DFT results

| compound | symmetry | case | method | remark | result | measured |
|---|---|---|---|---|---|---|
| A15 GeMo3 | - | on the lattice of Mo3Si | DFT (LDA) | - | electronic density of states near the Fermi level (within about 0.2 eV) 0.499 states/eV per atom | - |
| GeMg2N4Si | Pc | +0.75% uniaxial strain along [001] | DFT-PBE | - | strain energy per atom 0.418 meV/atom; longitudinal stress in uniaxial tension (+) or compression (−) 1.666 GPa | - |
| CaIn2Si2 | P4mm | -1% biaxial strain in the (001) plane | WC | doubtful | electronic density of states near the Fermi level (within about 0.2 eV) 0.162 states/eV per atom | - |
| TiO2(B) | C2/m | +1.5% uniaxial strain along [010] | vdW-DF-cx | - | effective mass of electrons 2.19 m₀ | unstrained TiO2 (anatase, I41/amd): electron mass = 1 m_e (single crystal) |
| tausonite (strontium titanate) | - | -1.5% uniaxial strain along [001] | B3LYP | - | calculated E_g 3.6 eV | unstrained SrTiO3 (Pm-3m): band gap = 3.2 eV (298 K) |
| ordered InP0.25As0.75 | Pmm2 | -1.2% biaxial strain in the (001) plane | DFT-PBEsol | - | cell length a 4.219 Å; b 8.451 Å; lattice parameter c 6.108 Å; crystallographic density D_x 5.451 g/cc; mean distance to the closest neighbouring atom 2.586 Å; smallest first-neighbour distance of arsenic 2.618 Å | - |
| marcasite-type OsP2 | Pnnm | +2% uniaxial strain along [100], other dimensions held | DFT-PBEsol | doubtful | average ε_∞ 18.25; directionally averaged long-wavelength refractive index 4.272 | - |
| In2AlAsSb2 | P3m1 | +2% biaxial strain in the (0001) plane | PET-OMat-S (machine-learned potential) | - | minimum optical phonon frequency ω_min at the Γ point (imaginary modes negative) 34.42 cm⁻¹ | - |
| CdHg2Te3 | C2 | - | DFT-PBEsol | - | cell length a 7.792 Å; b 4.535 Å; lattice parameter c 10.22 Å; crystallographic density D_x 8.253 g/cc; mean distance to the closest neighbouring atom 2.747 Å; conventional unit-cell parameter β 92.24 ° | - |
| cadmium chloride (CdCl2) | R-3m | - | DFT (LDA) | - | cell volume per atom 22 A^3/atom | volume = 24.94 Å³/atom (diffraction) |
| Li2PbSn | P4/mmm | +3% uniaxial strain along [110], other dimensions held | vdW-DF-cx | - | longitudinal stress in uniaxial tension (+) or compression (−) 1.622 GPa | - |
| Li2O2Sn | P-3m1 | - | DFT-PBEsol | - | crystallographic density D_x 4.781 g/cc; mean distance to the closest neighbouring atom 2.097 Å; cell length a 3.353 Å; lattice parameter c 5.873 Å; average distance from the Sn site to its 6 nearest neighbors 2.548 Å | - |
| ordered Sn0.5Si0.5C | P63mc | +1.5% uniaxial strain along [11-20], other dimensions held | DFT (r2SCAN) | - | calculated E_g 1.8 eV | - |
| zinc chloride (ZnCl2) | R-3m | at 0.5 GPa | HSE06@PBE | - | calculated E_g 5.7 eV | - |
| BaMnF4 | Cmc21 | spins alternating (001) planes | LDA+U | doubtful: it includes the strain energy of another functional's geometry | total energy relative to the ferromagnetically initialized calculation -7.24 meV per Mn atom | - |
| NbO4V | Pmmm | +1% biaxial strain in the (001) plane | DFT-PBE | - | cell volume per atom 11 A^3/atom | - |
| GaLiSSe | - | two-dimensional crystal, on the lattice of InGaSSe | DFT-PBEsol | doubtful | E_vac − E_CBM 5.5 eV | - |
| GaN2Y | P3m1 | - | DFT (LDA) | - | minimum optical phonon frequency ω_min at the Γ point (imaginary modes negative) 120.8 cm⁻¹ | - |
| O6PbSrTi2 | P-6m2 | - | DFT (r2SCAN) | - | cell volume per atom 14 A^3/atom | - |
| CuFe2O6Sr3 | P4/mmm | - | DFT-PBE | - | electronic density of states near the Fermi level (within about 0.4 eV) 0.383 states/eV per atom; degree of spin polarisation around E_F -59.71 %; largest local spin magnetic moment μ_spin 3.012 Bohr magnetons | - |
| C3Ge2 | R3m | at 6 GPa | GFN1-xTB (tight binding) | - | cell volume per atom 11 A^3/atom | - |
| wurtzite GaP | P63mc | -1% biaxial strain in the (0001) plane | DFT-PBE | - | cell length a 3.844 Å; lattice parameter c 6.421 Å; crystallographic density D_x 4.069 g/cc; mean distance to the closest neighbouring atom 2.366 Å; smallest first-neighbour distance of gallium 2.366 Å; longest Ga bond length in the first coordination shell 2.390 Å | GaP (P63mc): a = 3.842, c = 6.335 Å (nanostructure, synchrotron X-ray diffraction); unstrained GaP (F-43m): density = 4.14 g/cm³ |
| AgCoNbRh | Pmmm | +3% biaxial strain in the (001) plane | WC | - | electronic density of states near the Fermi level (within about 0.2 eV) 0.296 states/eV per atom; mean magnitude of the group velocity on the Fermi surface 3.531 10⁵ m/s | - |
| Co4NiPd3 | Amm2 | - | EAM (force field) | - | cell volume per atom 13 A^3/atom | - |
| selenium (Se) | P3121 | +1% uniaxial strain along [0001] | PBE+D3 | - | cell volume per atom 26 A^3/atom | unstrained Se (P3121): volume = 26.10 Å³/atom (diffraction) |
| Hf2IrAgSn2 | R3m | -1.6% uniaxial strain along [1-100] | SCAN | doubtful | effective mass of electrons 0.47 m₀ | - |
| As2Bi2Zn4Zr | P4/mmm | - | MACE-MPA-0 (machine-learned potential) | - | G_Hill 13.99 GPa; polycrystalline Young's modulus (Hill) 38.37 GPa; elastic stiffness coefficient c11 65.38 GPa; elastic stiffness coefficient c12 41.67 GPa; elastic stiffness coefficient c13 39.20 GPa; elastic stiffness coefficient c33 78.73 GPa | - |
| Pb2TiSnO6 | P4mm | - | SCAN | - | hole conductivity effective mass (directional harmonic mean) 0.684 m₀ | - |
| AlN6Sc5 | P31m | - | DFT-PBE | - | hole conductivity effective mass (directional harmonic mean) 0.385 m₀ | - |
| BaMn4O12Sr3 | P-6m2 | - | DFT (r2SCAN) | - | net magnetization 0.0 μ_B/atom | - |
| GaS | - | sheet, +1.6% uniaxial strain in its plane, at right angles to a shortest lattice vector | DFT-PBE | - | E_vac − E_CBM 3.9 eV | - |
| CdPbSSe | R3m | - | PET-OMAD-S (machine-learned potential) | - | cell volume per atom 24 A^3/atom | - |